Simulation summary

Within r²SCAN+U+rVV10, tetragonal Li₂MnCl₅ [I4/m] is found to have a computed minimum direct band gap of 0.59 eV.
Within hybrid DFT (HSE06), orthorhombic Rb₂PdTe₂ [Immm] is found to have a computed minimum direct band gap of 2.02 eV.
tetragonal Ag₂ZnGeTe₄ [I4̄] was studied in hybrid DFT (HSE06), where its computed minimum direct band gap equals 0.90 eV.
In experiments on BaIBr (Pnma), the optical gap is 5.35 eV (exciton peak in VUV luminescence excitation spectrum). Within hybrid DFT (HSE06), trigonal barium bromoiodide [P3m1] is found to have a computed minimum direct band gap of 5.08 eV.
Within hybrid DFT (HSE06), orthorhombic NaAgBi₂S₄ [Imma] is found to have a computed minimum direct band gap of 2.24 eV.
tetragonal CsMgSb [P4/nmm] was studied in r²SCANh, where its computed minimum direct band gap equals 1.65 eV and its density ρ equals 4.23 g/cm^3.
orthorhombic KNaB₂O₄ [Pmn2₁] was studied in hybrid DFT (HSE06), where its computed minimum direct band gap equals 5.79 eV, its density ρ equals 2.20 g/cm^3 and its decomposition energy ΔEd (compound minus competing phases) equals 38 meV atom⁻¹.
orthorhombic Na₂CuAs [Cmcm] was studied in hybrid DFT (HSE06), where its computed minimum direct band gap equals 1.37 eV, its density ρ equals 3.62 g/cm^3 and its decomposition energy ΔEd (compound minus competing phases) equals -36 meV atom⁻¹.